Computed values

vdW-DF-cx gives thio-LISICON Li<sub>4</sub>GeS<sub>4</sub> an a-axis length of 14.111 angstrom, a b-axis lattice constant of 7.737 angstrom and a cell parameter along the c axis of 6.121 angstrom. In experiments on it, a = 14.034, b = 7.755, c = 6.15 Å (diffraction, on the paper's own axes).

GGA-PBEsol gives C14 Laves phase Fe<sub>2</sub>Nb an a-axis length of 4.705 angstrom and a cell parameter along the c axis of 7.740 angstrom. When it is measured, a = 4.834 Å (MgZn2 type).

PBE+D3 predicts that Re4Si7 [Cm] has an a-axis length of 23.025 angstrom, a b-axis lattice constant of 3.125 angstrom, a cell parameter along the c axis of 8.278 angstrom and an interaxial angle β of 92.60 degrees.

BLYP gives CsDyZnTe3 [Cmcm] an a-axis length of 4.565 angstrom, a b-axis lattice constant of 17.819 angstrom and a cell parameter along the c axis of 12.054 angstrom. Experimentally, it has a = 4.384, b = 16.709, c = 11.619 Å (153 K, diffraction, on the paper's own axes).

PBE0 predicts that full-Heusler Ni2HfSn [Fm-3m] has an a-axis length of 6.229 angstrom. Experimentally, it has a = 6.24 Å (diffraction).

r2SCAN+D4 predicts that monoclinic AuTeI [P2<sub>1</sub>/c, monoclinic] has an a-axis length of 7.402 angstrom, a b-axis lattice constant of 7.729 angstrom, a cell parameter along the c axis of 7.308 angstrom and an interaxial angle β of 105.78 degrees. As measured, it has a = 7.313, b = 7.624, c = 7.255 Å (crystal structure determination, on the paper's own axes).

GGA-PBEsol gives Nb2C [Pnma] an a-axis length of 10.875 angstrom and a b-axis lattice constant of 3.073 angstrom.

GGA-PBE gives C14 Mn<sub>2</sub>Nb an a-axis length of 4.816 angstrom and a cell parameter along the c axis of 7.922 angstrom. Measurements on it find a = 4.872, c = 7.975 Å (C14).